| Crystal | Space group | Method | Average volume per atom [Å3/atom] | measured |
|---|---|---|---|---|
| Ba6Ca5 | Immm | DFT-r2SCAN | 56.8 | - |
| NaZn2(SeO3)2(OH) | Pnma | DFT-r2SCAN | 12.9 | volume = 12.97 Å³/atom (298 K, diffraction) |
| Pd2Pt2Au3 | C2/m | DFT-r2SCAN | 16.1 | - |
| TmSc3(BO3)4 | P-1 | DFT-r2SCAN | 10.3 | - |
| Sr2HfVO6 | C2/m | r²SCAN+U | 12.6 | - |
| SrY2Ga2 | P4/mbm | DFT-r2SCAN | 27.2 | - |
| BaCeV2O8 | P-3m1 | DFT-r2SCAN | 17.9 | - |
| C10H7Cu3I2N2S | C2/m | r²SCAN+rVV10 | 13.1 | - |